First-principles data

Calculations on Se1 Zn1 (P3m1) with RS-DDH yield a calculated electronic band gap of 2.38 eV. Experiment gives Se1 Zn1 (F-43m) a band gap of 2.82 eV.

With PBEsol, we obtain for In2 Lu1 N4 Sc1 (R-3m) an ε_s of 41.9.

Calculations on GaB3Sb3As (Pmm2) with PET-MAD-S 1.6 (machine-learned potential) (remark: without LO-TO splitting) yield a highest-frequency Γ mode without LO–TO splitting of 611 1/cm.

With PET-OMat-S (machine-learned potential), we obtain for MgZnSe2 (R3m) (+1.5% biaxial strain in the (0001) plane) a V/N of 25.8 Å3/atom.

Calculations on Ag1 Na1 Se1 (Cmme) (same cell size and shape as NaAgS) with r2SCAN yield a calculated direct gap E_g,dir of 2.613 eV.

Calculations on ordered Hg0.25Zn0.75Se0.25Te0.75 (Pmm2) with Stillinger-Weber (force field) yield a V/N of 28.1 Å3/atom.

Calculations on ordered In0.6Al0.4As0.2Sb0.8 (R3m) with HSE06 yield an E_form of -0.27 eV per atom.

Calculations on RbAgH2I4 (I222) with r2SCAN (remark: doubtful) yield a hole conductivity effective mass (directional harmonic mean) of 1.086 m0.

Calculations on Ga2STe2 (Imm2) (at 6 GPa) with PET-MAD-S 1.6 (machine-learned potential) yield a V/N of 24.9 Å3/atom.

With HSE06, we obtain for Au1 Co1 P1 (P4/nmm) a V/N of 13.8 Å3/atom.

Calculations on GaAlS2Se (Cm) with PET-OMAD-S (machine-learned potential) yield a V/N of 22.4 Å3/atom.

Calculations on ZrTaFeAl3 (R3m) with AM05 yield a total magnetic moment per atom of 0.30 Bohr magnetons per atom.

With HSE06, we obtain for C1 Ge2 Si2 Sn3 (Amm2) a V/N of 23.1 Å3/atom.

Calculations on Hf2 S2 Se4 Sn1 (P3m1) with r²SCAN+D3(BJ) yield an a of 3.728 Å, a c-axis lattice parameter of 18.34 Å, a calculated density of 6.438 g cm⁻³ and a mean nearest-neighbor separation of 2.625 Å.

With HISS, we obtain for O6 Ra2 W1 Zn1 (Fm-3m) an elastic constant C44 of 98.32 GPa, an isotropic Poisson ratio (VRH) of 0.344, a longitudinal wave speed c_L in a polycrystal of 4.664 km s⁻¹, a polycrystalline transverse sound velocity of 2.275 km s⁻¹ and a Θ_D (elastic) of 317.2 K.

Calculations on Ba2AlTaO6 (P4/mmm) with PBEsol yield a Θ_D (elastic) of 549.4 K.